First-principles data

Mn3Pt2PdNi2 in Pmmm, no. 47 was studied in DFT (LDA), where its electronic density of states near the Fermi level (within about 0.2 eV) equals 0.770 states/eV per atom, its near-E_F spin polarization equals 22.54 % and its largest atomic spin magnetic moment equals 3.365 μB.

Within GFN1-xTB (tight binding), ordered WS1.5Te0.25Se0.25 in P1, no. 1 (remark: doubtful: it relaxed to a cell whose proportions differ from the given one's by over 8%) is found to have a reciprocal of the direction-averaged inverse hole effective mass of 0.680 mₑ.

MoZn6 in Fm-3m was studied in PET-OMat-S (machine-learned potential), where its longitudinal wave velocity of the polycrystalline aggregate equals 4.779 km/s, its aggregate shear-wave velocity V_S equals 2.754 km/s and its elastic-constant Debye temperature T_D equals 358.2 K.

Within PET-MAD-S 1.6 (machine-learned potential), HgZn6S7 in R3m is found to have an elastic stiffness coefficient c44 of 25.32 GPa, a Poisson's ratio ν_H in the Hill approximation of 0.320, a longitudinal wave velocity of the polycrystalline aggregate of 4.822 km/s, an aggregate shear-wave velocity V_S of 2.482 km/s and an elastic-constant Debye temperature T_D of 302.8 K.

HfSi3C4 in P-43m, no. 215 (Imm2 order with 50% unlike pairs) was studied in GW (G₀W₀@r²SCAN), where its absorption edge at α = 10 μm⁻¹ equals 3.356 eV, its 589 nm reflectivity equals 26.71 %, its optical constant n at 589 nm equals 3.139, its 589 nm extinction coefficient equals 0.000, its optical constant n at 193 nm equals 2.879 and its 193 nm extinction coefficient equals 1.916.

Within hybrid DFT (HSE06), La3Si2 in P4/mbm is found to have an electronic density of states near the Fermi level (within about 0.2 eV) of 0.854 states/eV per atom.

Within G0W0+BSE, C2H12F6N6Ti in C2/m, no. 12 (+2.4% biaxial strain in the (001) plane) (remark: doubtful: the cells may be in different spin or electronic states, so their differences needn't come from the stated change) is found to have an electron–hole binding energy of the lowest direct excitonic state of 1.759 eV.

Ni4Pt4Cu in I4/mmm (+3% biaxial strain in the (110) plane) was studied in PBEsol+DMFT, where its maximum long-time d-shell magnetic moment in the paramagnetic phase equals 0.398 μB, its largest instantaneous d-shell magnetic moment equals 1.051 μB and its quasiparticle mass renormalization equals 1.842.

Within OFR2, Sc3PtNi2 in P4/mmm, no. 123 is found to have an electronic density of states near the Fermi level (within about 0.2 eV) of 0.602 states/eV per atom.

Within PET-OMAD-S (machine-learned potential), gold in Fm-3m, no. 225 (-1.5% biaxial strain in the (111) plane) is found to have an E(ε) − E(0) of 3.164 meV atom⁻¹ and a mean biaxial stress (tension positive) of -2.165 GPa.

Li4UO5 in I4/m, no. 87 was studied in M08-SO, where its calculated energy band gap equals 7.99 eV.

AuZn5 in P21/m, no. 11 (-2.25% biaxial strain in the (010) plane) was studied in DFT (LDA), where its calculated energy band gap equals 0.00 eV.

RbAmO2F2 in R-3m, no. 166 (+2.25% biaxial strain in the (11-20) plane) was studied in DFT (r2SCAN) (remark: doubtful: the cells may be in different spin or electronic states, so their differences needn't come from the stated change), where its calculated energy band gap equals 0.43 eV.

TiPt2S5Se in Cm, no. 8 (+1.5% uniaxial strain along [100]) was studied in rev-vdW-DF2, where its E(ε) − E(0) equals 0.225 meV atom⁻¹ and its uniaxial stress (+ tensile, − compressive) equals 0.359 GPa.

Within DFT (r2SCAN), KInC2O6 in R-3, no. 148 is found to have an average volume per atom of 13.2 A^3/atom.

Within optB88-vdW, anticotunnite lithium oxide (at 4 GPa) is found to have a calculated lowest direct bandgap of 6.466 eV.

CaMgPb2P4 in Aem2, no. 39 was studied in DFT (r2SCAN), where its average volume per atom equals 28.8 A^3/atom.

Within DFT (LDA), BaTiSe3 in P63/mmc is found to have an average volume per atom of 23.9 A^3/atom.

Within MACE-MPA-0 (machine-learned potential), MgIr2O6 in P-421m, no. 113 is found to have a bulk modulus B_0 of 179 GPa.

ZrTlAl2 in P4/mmm, no. 123 was studied in hybrid DFT (HSE06), where its electronic density of states near the Fermi level (within about 0.2 eV) equals 0.471 states/eV per atom.

Within SCAN, wurtzite gallium phosphide (+2.25% shear strain between [1-100] and [11-20]) is found to have a calculated energy band gap of 1.57 eV. Experimentally, GaP (P63mc) has a band gap of 2.19 eV (nanostructure, film, 10 K, photoluminescence excitation).

Within PBEsol+SOC, Mn2FeIr2CoAl2 in P-4m2, no. 115 is found to have a magnetic moment per atom of 0.88 μB/atom.

Within MACE-MPA-0 (machine-learned potential), Mg2GeO4 in I4/mmm is found to have an average volume per atom of 10.7 A^3/atom. Experiment gives Mg2GeO4 (Fd-3m) a volume of 10.01 Å³/atom (diffraction).

La2Cr2CSi2 in I4/mmm, no. 139 (at 4 GPa) was studied in DFT (r2SCAN), where its unit-cell parameter a equals 3.981 Å, its unit cell dimension c equals 15.45 Å, its density equals 6.103 g/cm^3, its average nearest-neighbor distance equals 2.283 Å, its d_min(La–first shell) equals 2.537 Å and its longest La–X distance (X = first-shell neighbor) equals 2.537 Å.

ordered In0.75Al0.25As in R-3m, no. 166 was studied in hybrid DFT (HSE06) (remark: doubtful), where its electronic density of states near the Fermi level (within about 0.2 eV) equals 0.391 states/eV per atom.

PbGeAs2 in I-42d, no. 122 was studied in MACE-MPA-0 (machine-learned potential), where its average volume per atom equals 27.8 A^3/atom.

Within DFT-PBEsol, BaSrPdAg3Ga4 in I212121 is found to have a calculated energy band gap of 0.00 eV.

Co2Ag2Cu3 in Cm, no. 8 was studied in hybrid DFT (HSE06) (remark: doubtful), where its average volume per atom equals 14.0 A^3/atom.

Within HISS, molybdenum diphosphide in Cmc21, no. 36 (at 12 GPa) is found to have an electronic density of states near the Fermi level (within about 0.2 eV) of 0.104 states/eV per atom.

Within DFT (r2SCAN), Y2NiGa in P4/mmm, no. 123 is found to have an electronic density of states near the Fermi level (within about 0.2 eV) of 0.590 states/eV per atom and a Fermi velocity averaged over the Fermi surface of 4.348 10⁵ m/s.

Within DFT (LDA), ZnTl2CdF6 in P4/mmm (at 3 GPa) is found to have a calculated lowest direct bandgap of 3.708 eV.

Within hybrid DFT (HSE06), V2WSiGe5 in P1, no. 1 (-3.6% uniaxial strain along [010]) is found to have a calculated energy band gap of 0.00 eV.